First-principles data

Q: What does HSE06@PBE give for AgInTeS [I212121] (under uniaxial strain of -2% in the [100] direction)?
A: The theoretical E_gap is 1.0 eV.

Task: estimate the WC result for CsKCa2Sb2 [P4mm].
Answer: theoretical E_gap 1.4 eV

Q: What does HSE06+D3(BJ) give for NbW3S4Se4 [P-6m2] (under biaxial strain of -3% in the (0001) plane, other dimensions fixed)?
A: The theoretical E_gap is 0.0 eV.

Task: estimate the B3LYP result for monoclinic Cu2GeS3.
Answer: theoretical E_gap 1.7 eV
In experiments on Cu2GeS3 (Cc), the band gap is 1.59 eV (exciton photoluminescence).

Task: estimate the HSE03 result for LaYFe2CSi2 [Cm] (under uniaxial strain of -1.2% in the [010] direction).
Answer: theoretical E_gap 0.0 eV

Q: What does hybrid DFT (HSE06) give for Te [P3121] ([11-20], [1-100] shear strain component = +3.6%)?
A: The theoretical E_gap is 0.9 eV.
Experiment gives unstrained Te (P3121) a band gap of 0.33 eV.

Q: What does DFT (LDA) give for Mg2SSe [I-42d]?
A: The theoretical E_gap is 2.7 eV.

Q: What does hybrid DFT (HSE06) give for AgAlSe2 [R3m]?
A: The theoretical E_gap is 0.0 eV.
Experimentally, AgAlSe2 (I-42d) has a band gap of 2.55 eV.

Task: estimate the hybrid DFT (HSE06) result for Ge2Sb2Se5 [Cm] (+1% uniaxial strain along [100]) (remark: doubtful: the cells may differ in a second way, such as a distortion that only some of them made, so their differences needn't come from the stated change).
Answer: theoretical E_gap 0.3 eV

Q: What does DFT (LDA) give for 1T-TiSe2 [P-3m1] (-1.5% uniaxial strain along [1-100])?
A: The theoretical E_gap is 0.0 eV.
Experiment gives unstrained TiSe2 (1T, normal state (1x1x1), P-3m1) a band gap of 0.08 eV (300 K, ARPES).

Q: What does GW (G0W0@PBE) give for CsH [Pm-3m] (under biaxial strain of +3% in the (111) plane)?
A: The theoretical E_gap is 4.4 eV.
As measured, CsH (Fm-3m) has a band gap of 4.4 eV (at zero pressure).

Task: estimate the hybrid DFT (HSE06) result for Ir2Si [P-62m].
Answer: theoretical E_gap 0.0 eV

Q: What does HSE06+D3(BJ) give for Sb4SSeTe4 [Cm]?
A: The theoretical E_gap is 0.7 eV.

Q: What does hybrid DFT (HSE06) give for Y2HfN2S2 [I4/mmm]?
A: The theoretical E_gap is 1.7 eV.

Task: estimate the HSE12s result for C3H3N3S3 [P-1] (external pressure of 2 GPa).
Answer: theoretical E_gap 2.8 eV

Task: estimate the DFT (LDA) result for RbIrS2 [P-3m1].
Answer: theoretical E_gap 1.2 eV